Calculated properties

Compound & Symmetry & Case & Functional & Remark & Result & lab value \\
\hline
monoclinic K2ThPbSeS3 & #6 & - & SevenNet-0 (machine-learned potential) & - & volume per atom 30.1 Å3/atom & - \\
CsAuSe3 & C2/c & - & r²SCAN & - & total (electronic + ionic) dielectric constant 9.1 & - \\
PbGe3Si8 & P3m1 & - & PET-OMAD-S (machine-learned potential) & - & VRH shear modulus G 38.78 GPa; modulus of elasticity (Hill average) 98.88 GPa; elastic constant C11 130.1 GPa; elastic constant C12 45.80 GPa; elastic constant C13 40.87 GPa; elastic constant C33 143.9 GPa & - \\
hexagonal Ca2SeTe & #187 & - & RPA@r2SCAN & - & ΔHf -1.86 eV atom⁻¹ & - \\
orthorhombic TiNbGe & #46 & - & r²SCAN & - & intrinsic resistivity at 300 K 33.9 uOhm cm & - \\
tetragonal Cs2VF4 & #139 & - & HSE12 & - & volume per atom 19.4 Å3/atom & - \\
Hf6PtAl2 & P-62m & - & HSEsol & - & N(E) within ~0.2 eV of EF 0.569 states/eV per atom & - \\
tetragonal KCuI2 & #122 & - & PBEsol & doubtful: it relaxed to a cell whose proportions differ from the given one's by over 8% & ΔHf -0.90 eV atom⁻¹ & - \\
MgIn2Ru3Ir3Sn3 & Imm2 & - & HSE06 & - & theoretical Eg 0.00 eV & - \\
tetragonal Ti2V2GeSi & #99 & - & LAK & - & N(E) within ~0.2 eV of EF 0.519 states/eV per atom & - \\
BeTe & Cmc21 & - & r²SCAN & - & bulk elastic modulus 59 GPa & BeTe (F-43m): bulk modulus 66.8 GPa \\
tetragonal Zn2GeSiN4 & #121 & - & PET-OMat-S (machine-learned potential) & without LO-TO splitting & highest phonon wavenumber at q = 0 (without LO–TO splitting) 758 cm⁻¹ & - \\
tetragonal TiPtRhZn & #119 & on the lattice of TiPtNiZn & HISS+SOC & - & N(E) within ~0.2 eV of EF 0.316 states/eV per atom; avg. Fermi velocity vF 7.259 10⁵ m/s & - \\
CuSc2InN & P4/mmm & - & MACE-MPA-0 (machine-learned potential) & - & VRH shear modulus G 58.30 GPa; modulus of elasticity (Hill average) 141.9 GPa; elastic constant C11 163.0 GPa; elastic constant C12 48.62 GPa; elastic constant C13 59.70 GPa; elastic constant C33 103.2 GPa & - \\
orthorhombic NbCuNi6 & #65 & -3% biaxial strain in the (001) plane & HSE06 & - & volume per atom 11.1 Å3/atom & - \\
Y3InO & Pm-3m & - & MS2 & - & N(E) within ~0.2 eV of EF 0.589 states/eV per atom & - \\
CuPN2 & I-42d & +0.8% uniaxial strain along [001] & PBEsol & - & volume per atom 9.5 Å3/atom & - \\
monoclinic Ag2SiSe3 & #14 & -3.6% uniaxial strain along [010] & PET-OMat-S (machine-learned potential) & without LO-TO splitting & highest phonon wavenumber at q = 0 (without LO–TO splitting) 442 cm⁻¹ & - \\
rhombohedral HgZn4S2Te3 & #160 & - & Stillinger-Weber (force field) & without LO-TO splitting & highest phonon wavenumber at q = 0 (without LO–TO splitting) 412 cm⁻¹ & - \\
cubic Ta3PtN & #221 & - & BEEF-vdW & - & ΔHf -0.61 eV atom⁻¹ & - \\
orthorhombic Cs2Rb2Br3I & #65 & - & GW (G₀W₀@HSE06) & - & theoretical Eg 6.46 eV & - \\
orthorhombic LaTaO4 (lanthanum orthotantalate) & #36 & - & HSE06 & - & theoretical Eg 4.95 eV & - \\
monoclinic Cd3Ga3Sb3SeS2 & #8 & - & mBEEF & - & hole effective mass (harmonic mean over directions) 0.111 m₀ & - \\
Ag3PS4 & I-42m & - & HISS & - & theoretical Eg 2.77 eV & Ag3PS4 (Pmn21): band gap 2.43 eV (powder, diffuse reflectance) \\